Simulation summary

Compound	Space group	System	Theory	Cell volume per atom [Å3/atom]	observed
CaSn2	R-3m	-	WC	30.9	-
BaAu3Ni2	P6/mmm	-	vdW-DF-cx	19.0	-
KBiSeTe	R3m, rhombohedral	-	PET-MAD-S 1.6 (machine-learned potential)	33.9	-
Mg3Cu3As4	P-43m, cubic	-	DFT-r2SCAN	19.7	-
Sr3SiO	Imma, orthorhombic	+0.5% isotropic strain within the (100) plane	DFT-r2SCAN	25.9	unstrained Sr3SiO (Pnma): volume 25.54 Å³/atom (diffraction)
Cs4PtO4	C2/m	-	DFT-PBEsol	23.5	-
C12H16CdN2S8	C2/m, monoclinic	-0.8% isotropic strain within the (010) plane	rVV10	13.6	-
HfTaSnSe6	Cm	at 3 GPa	r²SCAN+D3(BJ)	23.0	-
Al4PAsSb2	Cm, monoclinic	-1.5% strain applied along the [001] axis	DFT-r2SCAN	25.1	-
ZnPb2Sn3Te5Se	Cm	-	DFT-r2SCAN	33.2	-
HgS	R3m, rhombohedral	-	AM05	26.0	HgS (F-43m): volume 25.05 Å³/atom (diffraction)
WAlSe4	Cmmm, orthorhombic	-	r²SCAN+rVV10	22.1	-